Simulation summary

BLYP gives Ti2SnC MAX phase (P63/mmc) an effective isotropic shear modulus μ of 76.6 GPa, an E_iso of 189 GPa, an isotropic Poisson's ratio of 0.232, a c11 of 229 GPa, a c12 of 77.6 GPa and a c13 of 56.0 GPa. When it is measured, the shear modulus is 83.9 GPa, the Young's modulus is 207.4 GPa and the Poisson's ratio is 0.24.
RPBE gives MnGeO3 (Pbca) a formation enthalpy of -1.4 eV per atom.
BLYP predicts that the barium magnesium fluoride BaMgF4 (No. 36) has a formation enthalpy of -3.9 eV per atom.
r2SCANh predicts that rock-salt KBr has a calculated lowest direct bandgap of 5.69 eV. Measurements on it find a band gap of 7.4 eV.
G0W0@r2SCAN predicts that Na2CdGe2S6 (No. 9) (at the r2SCAN geometry) has a calculated lowest direct bandgap of 4.09 eV.
r²SCAN predicts that alpha-Rh2O3 has a unit-cell edge length a of 5.139 Å and a unit-cell parameter c of 13.879 Å. Experiment gives Rh2O3 (R-3c) a = 5.11, c = 13.83 Å (D5_1 type (corundum)).
optB86b-vdW gives AgBiP2S6 (No. 2) a formation enthalpy of -0.3 eV per atom.
revPBE+D3 gives the niobium bromide NbBr5 (No. 2) a formation enthalpy of -0.8 eV per atom. Experimentally, NbBr5 (phase not stated) has a formation enthalpy of -556.2 kJ/mol (298 K).
vdW-DF-cx predicts that NbS2Cl2 (No. 12) has a unit-cell edge length a of 6.216 Å, a unit-cell parameter b of 11.058 Å, a unit-cell parameter c of 6.688 Å and a β of 110.80 °. As measured, it has a = 6.278, b = 11.091, c = 6.693 Å (crystal structure determination, on the paper's own axes).
AM05 predicts that CaAlSiN3 (No. 9) has a formation enthalpy of -1.3 eV per atom.
revTPSS predicts that tetragonal CsPb2Br5 (I4/mcm) has a c33 of 12.2 GPa, a c44 of 7.1 GPa and a c66 of 15.4 GPa.
optB88-vdW predicts that the Ho-Au compound HoAu3 (No. 59) has a V/N of 20 A^3/atom. As measured, it has a volume of 19.13 Å³/atom (diffraction).
PBEsol predicts that SmScO3 (Pnma) (remark: of the electrons alone, at long wavelengths) has a RI of 2.21 and a birefringence magnitude of 0.0636. Experimentally, SmScO3 (Pnma) has a refractive index of 2.07 (film, ellipsometry at 400 nm).
revTPSS gives the mercury telluride HgTe (No. 216) a zone-center TO phonon frequency of 98.1 cm-1. Experiment gives it a zone-centre TO phonon of 118 cm⁻¹ (300 K).
BEEF-vdW gives chalcopyrite MnGeAs2 a V/N of 24 A^3/atom.
r2SCAN+D3 predicts that the sodium manganese fluoride NaMnF3 (No. 62) (remark: in its own antiferromagnetic order) has a magnetic moment per atom of 0.0 Bohr magnetons per atom.
r2SCAN+D4 gives Na2Be4(B2O5)(BO3)2 (No. 1) a unit-cell edge length a of 8.821 Å, a unit-cell parameter b of 12.664 Å, a unit-cell parameter c of 15.197 Å, an α of 90.00 °, a β of 89.99 ° and a γ of 69.51 °.
an optimally tuned hybrid with spin-orbit coupling gives the thallium mercury chloride TlHgCl3 (No. 62) (geometry: r2SCAN-rVV10) a calculated energy gap of 4.4 eV. Experimentally, it has a band gap of 2.74 eV (single crystal, 292 K, optical absorption edge).
r2SCAN0 gives xenotime HoPO4 (remark: without LO-TO splitting) an ω_max(Γ) of 1103 cm-1. Experiment gives it a highest zone-centre phonon of 1055 cm⁻¹ (295 K, micro-Raman).
HSE06 gives PbB4O7 (Pmn21) a unit-cell edge length a of 10.859 Å and a unit-cell parameter b of 4.455 Å. In experiments on PbB4O7 (Pmn21), a = 10.86, b = 4.463, c = 4.251 Å (293 K, diffraction, on the paper's own axes).
revPBE+D3 predicts that CrB (Cmcm) has a magnetic moment per atom of 0.0 Bohr magnetons per atom.
r²SCAN gives LuCo3B2 (P6/mmm) a Co spin magnetic moment ms of 0.57 μ_B.
PBEsol predicts that witherite (BaCO3) (No. 62) has a V/N of 15 A^3/atom. As measured, it has a volume of 15.23 Å³/atom (diffraction).
PBE+D3 predicts that rock-salt LiCl has a zone-center TO phonon frequency of 213 cm-1. Experimentally, it has a zone-centre TO phonon of 191 cm⁻¹ (infrared reflectivity oscillator fit).